Calculated properties

[PET-OMat-S+D3(BJ) (machine-learned potential)] Ga₁₂P₆As₃BiSb₂ [No. 1]: bulk modulus = 65 GPa
[MACE-MPA-0 (machine-learned potential)] HfW₅CN₅ [No. 156] (remark: without LO-TO splitting): top optical phonon = 565 cm⁻¹
[PET-MAD-S 1.6 (machine-learned potential)] fluorite TiO2 [Fm-3m]: volume = 9.2 Å³ per atom [measured: TiO2 (P42/mnm): volume 10.41 Å³/atom (diffraction)]
[SevenNet-0 (machine-learned potential)] In₃Br₂I [No. 187]: elastic constant C44 = 4.58 GPa, Poisson's ratio (Hill average) = 0.363, longitudinal speed of sound in a polycrystal = 1.957 km/s, transverse speed of sound in a polycrystal = 0.907 km/s, elastic Debye temperature = 89.39 K
[PET-OMat-S (machine-learned potential)] Li3TiAl2O6 [C2/m]: shear modulus (Hill average) = 72.83 GPa, Young's modulus (Hill average) = 184.7 GPa, Poisson's ratio (Hill average) = 0.268, longitudinal speed of sound in a polycrystal = 8.167 km/s, transverse speed of sound in a polycrystal = 4.597 km/s, elastic Debye temperature = 738.1 K
[PBE] Mn₂AlSb (manganese aluminum antimonide) [No. 4]: density of states within about 0.2 eV of the Fermi level = 0.511 states/eV per atom, spin polarisation near the Fermi level = -42.50 %, largest spin moment on one atom = 2.346 μB
[PBEsol] ScInGa₂O₆ (scandium indium gallium oxide) [No. 146]: mean electron mass = 0.30 electron masses
[EAM (force field)] intermetallic Fe₇Co₅Ni₂ [No. 10]: bulk modulus = 170 GPa
[PET-OMAD-S (machine-learned potential)] ordered Ga₀.₅Al₀.₅Sb [No. 115], ε_biax = -2% in the (001) plane: energy relative to the unstrained cell = 5.604 meV/atom, mean in-plane stress, positive in tension = -1.587 GPa
[PBEsol] LaBiScAlO6 [I-4]: energy of formation = -2.90 eV per atom
[PBE] ordered CuIn₀.₅Al₀.₅O₂ [No. 164], under 4.5 GPa pressure: change in volume = -3.234 %
[LDA] NaAs (sodium arsenide) [No. 19], under 3 GPa pressure: volume = 21.0 Å³ per atom
[MACE-MPA-0 (machine-learned potential)] TiTaWN₃ (titanium tantalum tungsten nitride) [No. 6] (remark: without LO-TO splitting): top optical phonon = 503 cm⁻¹
[PET-OMat-S (machine-learned potential)] GeSi₁₁ [No. 115], ε_biax = +2.4% in the (001) plane: energy relative to the unstrained cell = 11.52 meV/atom, mean in-plane stress, positive in tension = 3.567 GPa
[PET-OMat-S (machine-learned potential)] intermetallic CoCuGa₆ [No. 187]: lowest optical phonon at the zone centre (negative if imaginary) = -32.43 cm⁻¹
[HSE06] ScSbSeTe2, sheet, +2% biaxial strain in its plane (remark: doubtful): ionization potential = 5.74 eV